{"compound": "Ag₂Al₆AsP₃S₄", "space_group": "P2/m", "method": "r²SCAN", "K_0 [GPa]": 74}
{"compound": "HK₄O₅P", "space_group": "P2₁3", "method": "HSE06", "calculated E_g^dir [eV]": 5.11}
{"compound": "Na₂O₃Te", "space_group": "P-3", "system": "no spin", "method": "r²SCAN", "mean atomic volume [Å³/atom]": 15.1, "measured": "Na2O3Te (P21/c): volume = 14.67 Å³/atom (diffraction)"}
{"compound": "mercury gallium sulfide Hg₃Ga₂S₆", "space_group": "P2₁", "method": "r²SCAN", "E_form [eV atom⁻¹]": -0.49}
{"compound": "vanadium oxide V₃O₇", "space_group": "Pmma", "method": "r²SCAN", "remark": "the magnetic order is undecided", "total magnetic moment per atom [μ_B/atom]": 0.10}
{"compound": "Sr3SiO5", "space_group": "P4/ncc", "method": "r2SCAN+U ΔSCF", "Stokes shift ΔS for Ce³⁺ ions [eV]": 0.46}
{"compound": "lanthanum titanium oxide La₄Ti₃O₁₂", "space_group": "P-1", "method": "r²SCAN", "mean atomic volume [Å³/atom]": 12.8, "measured": "La4Ti3O12 (R-3): volume = 12.33 Å³/atom (diffraction)"}
{"compound": "rubidium tantalum tungsten selenide RbTaW₂Se₆", "space_group": "P-62m", "method": "r2SCAN+rVV10", "Wulff area fraction of the main facet family [%]": 45, "elongation ratio of the Wulff shape": 1}
{"compound": "Ti5NbC6", "space_group": "C2/m", "method": "r²SCAN", "mean atomic volume [Å³/atom]": 10.3}
{"compound": "thulium niobium molybdenum sulfide TmNb₃MoS₈", "space_group": "P6₃/mmc", "method": "r²SCAN", "K_0 [GPa]": 82}
{"compound": "Sc(O₂)(OH)·3H₂O", "space_group": "Cm", "method": "r2SCAN+rVV10", "total magnetic moment per atom [μ_B/atom]": 0.00}
{"compound": "lithium copper oxide LiCuO₂", "space_group": "C2/m", "system": "no spin", "method": "r2SCAN+U+rVV10", "mean atomic volume [Å³/atom]": 9.3}
{"compound": "HS₂Ta", "space_group": "P-62c", "method": "r2SCAN+rVV10", "mass per unit volume [g/cm³]": 6.48, "E_hull (compound itself excluded from the hull) [meV per atom]": 9, "cohesive energy [eV atom⁻¹]": 5.21}
{"compound": "H₂O₈SrTe₂", "space_group": "P2₁/c", "method": "a learned potential, on slabs that it relaxed and DFT didn't", "mean surface energy γ of the equilibrium morphology (slabs relaxed by ML force field, not by DFT) [J/m^2]": 0.69, "area fraction of the dominant facet family in the Wulff shape (MLIP-relaxed slabs, no DFT relaxation) [%]": 27, "flatness of the equilibrium crystal shape from slabs relaxed with a machine-learning potential rather than DFT": 1.44, "elongation of the equilibrium crystal shape from slabs relaxed with a machine-learned potential rather than DFT": 1.17, "sphericity of the equilibrium crystal shape from slabs relaxed with a machine-learning potential rather than DFT": 0.91}
{"compound": "magnesium vanadium oxide MgVO₂", "space_group": "Fd-3m", "method": "HSE06", "total magnetic moment per atom [μ_B/atom]": 0.00}
{"compound": "Cr2Ge3O12", "space_group": "C2/c", "method": "r2SCAN+rVV10", "E_form [eV atom⁻¹]": -1.71}
{"compound": "Na3Ge5SbO14", "space_group": "P321", "method": "r²SCAN", "elastic shear modulus [GPa]": 39, "E [GPa]": 100}
{"compound": "hafnium nitride Hf₄N", "space_group": "P-3m1", "system": "(0001)-oriented surface", "method": "r²SCAN", "specific surface energy [J/m^2]": 1.92}
{"compound": "WB6O12", "space_group": "R-3", "method": "PBEsol", "mean atomic volume [Å³/atom]": 10.8}
{"compound": "zinc palladium oxide Zn₂PdO₄", "space_group": "P4₁22", "system": "(103)-oriented surface", "method": "r²SCAN", "remark": "may be polar", "specific surface energy [J/m^2]": 1.58}
{"compound": "Bi₂C₃Se₂", "space_group": "P-3m1", "method": "r²SCAN", "mass per unit volume [g/cm³]": 6.47, "E_hull (compound itself excluded from the hull) [meV per atom]": 98, "cohesive energy [eV atom⁻¹]": 4.75, "DOS(E_F) [per eV per atom]": 0.51}
{"compound": "Na9O3(PO4)", "space_group": "I4/m", "method": "r²SCAN", "total magnetic moment per atom [μ_B/atom]": 0.00}
{"compound": "silver tantalum oxide AgTa₃O₈", "space_group": "Ibam", "method": "r²SCAN", "mass per unit volume [g/cm³]": 9.70, "E_hull (compound itself excluded from the hull) [meV per atom]": 10, "cohesive energy [eV atom⁻¹]": 6.85}
{"compound": "rubidium tantalum tungsten sulfide Rb₃Ta₃W₁₃S₃₂", "space_group": "P-6m2", "method": "r2SCAN+rVV10", "K_0 [GPa]": 39}